Calculated properties

| Formula | Symmetry | System | Theory | Result | lab value |
|---|---|---|---|---|---|
| CsF6MnZn | Imma, #74 | - | r2SCAN | magnetic moment 0.0 μB/atom | - |
| Nd2O3 | R-3c | - | r2SCAN | formation energy -3.6 eV/atom | Nd2O3 (α): formation enthalpy -1807.9 kJ/mol (298 K) |
| Cu2WSe4 | I-42m | - | r2SCAN+rVV10 | density 6.33 g/cm³; cohesive energy 4.29 eV/atom | - |
| BF4Na | P6222, #180 | - | G0W0 from r2SCAN | least direct gap by G0W0 from r2SCAN 13.73 eV; excess of the least direct gap over the band gap by G0W0 from r2SCAN 0.00 eV | - |
| AlCdGeN3 | Cc, #9 | - | r2SCAN | density 5.80 g/cm³; energy above competing phases -4 meV/atom; cohesive energy 4.44 eV/atom | - |
| Cl6CuTi | P-1, #2 | - | r2SCAN+U+rVV10 | magnetisation 0.00 T; lead of parallel spins over the best other order -67 meV per magnetic atom | - |
| AsCo3O6 | R3, #146 | - | r2SCAN+U | density 6.00 g/cm³ | - |
| Hf3CoB3 | Cmcm | - | r2SCAN | magnetic moment 0.0 μB/atom | - |
| AsB2CuS2 | I-4m2, #119 | - | HSE06 | calculated least direct gap 1.06 eV | - |
| O6SrV2 | C2/m, #12 | - | r2SCAN+rVV10 | formation energy -2.8 eV/atom | - |
| Gd6O12W | R-3, #148 | - | r2SCAN | density 8.18 g/cm³; cohesive energy 7.00 eV/atom | - |
| Fe2MnS4 | Fd-3m, #227 | - | r2SCAN+rVV10 | formation energy -0.7 eV/atom | - |
| As2Cs2Sn | Ibam, #72 | - | PBE | density 4.25 g/cm³; energy above competing phases -40 meV/atom; cohesive energy 2.56 eV/atom | - |
| Si6W2Zr | I4/mmm, #139 | no spin | r2SCAN | density 8.07 g/cm³; cohesive energy 5.84 eV/atom; states at Fermi level 0.20 per eV per atom | - |
| ScTa4C3F | P-3m1 | - | r2SCAN | magnetic moment 0.0 μB/atom | - |
| CsTiF4 | P4/mbm | - | r2SCAN | magnetic moment 0.0 μB/atom | - |
| α-SnS | Pnma | - | r2SCAN+rVV10 | density 5.10 g/cm³; energy above competing phases -87 meV/atom; cohesive energy 3.79 eV/atom | density 5.27 g/cm³, cohesive energy 682 kJ/mol (heats of formation) |
| KO | Immm, #71 | - | PBE | volume 20 Å³/atom | KO (Cmce): volume 19.10 Å³/atom (diffraction) |
| Bi2Te3Y4 | P-3m1, #164 | - | r2SCAN+rVV10 | volume 33 Å³/atom | - |
| C15 Pd2Sr (311) | - | - | PBE | surface energy 0.9 J/m2 | - |
| B7Co4Nb3 | Cmcm, #63 | - | r2SCAN | volume 9 Å³/atom | volume 9.40 Å³/atom (diffraction) |
| CaLuRu2B4 | Pmn21 | - | r2SCAN | formation energy -0.5 eV/atom | - |
| AlCrO3 | R3c | - | PBE | volume 9 Å³/atom | - |
| C3OTa6 | R-3m, #166 | - | r2SCAN+rVV10 | formation energy -1.0 eV/atom | - |
| AgCsMgSe2 | I-4m2, #119 | - | HSEsol | magnetic moment 0.0 μB/atom | - |
| Br4F2Rb2Ti | I4/mmm, #139 | - | r2SCAN+rVV10 | density 3.77 g/cm³; energy above competing phases 34 meV/atom; cohesive energy 3.89 eV/atom | - |
| tetragonal CrF3Rb perovskite | - | - | r2SCAN+U+rVV10 | density 4.31 g/cm³ | - |
| Br7Nb2Ti | I4/mmm, #139 | - | r2SCAN+D4 | volume 28 Å³/atom | - |
| BLaO5Si stillwellite | P31, #144 | - | DD-r2SCANH with spin-orbit coupling | calculated band gap 8.9 eV | - |
| NaOH·3H2O | Cm, #8 | - | r2SCAN+rVV10 | volume 8 Å³/atom | - |
| I4Nb | Cmc21, #36 | - | HSE06 | calculated band gap 1.1 eV | - |
| NiSn | P63/mmc, #194 | - | PBE | density 8.39 g/cm³; energy above competing phases -13 meV/atom; cohesive energy 4.21 eV/atom; states at Fermi level 0.54 per eV per atom | - |